compound; space group; theory; calculated bandgap energy [eV]; observed
TlWF6; P-1; HSE06 hybrid DFT; 2.04; -
AgRh(PO4)2; P-1; HSE06 hybrid DFT; 0.98; -
AgMgHg2F8; P-1; r2SCAN meta-GGA; 1.27; -
ordered SrSe0.75S0.25; P4/mmm; HSE06 hybrid DFT; 3.10; -
RbAcTiO4; P21/m; HSE06 hybrid DFT; 5.08; -
ordered Cs0.6Li0.4Br; Imm2; HSE06 hybrid DFT; 5.61; -
Ba3Bi2; I-42d; r2SCAN+rVV10; 0.13; -
GeSiAsP; P3m1; HSE06 hybrid DFT; 0.72; -
MnGe2Te2F2; P-4m2; r2SCAN meta-GGA; 0.33; -
Co5Rh; C2/m; r2SCAN meta-GGA; 0.00; -
ThNF; R-3m; HSE06 hybrid DFT; 3.29; band gap = 3.0 eV (approximate experimental value)
MnFeS3; P21/m; HSE06 hybrid DFT; 0.13; -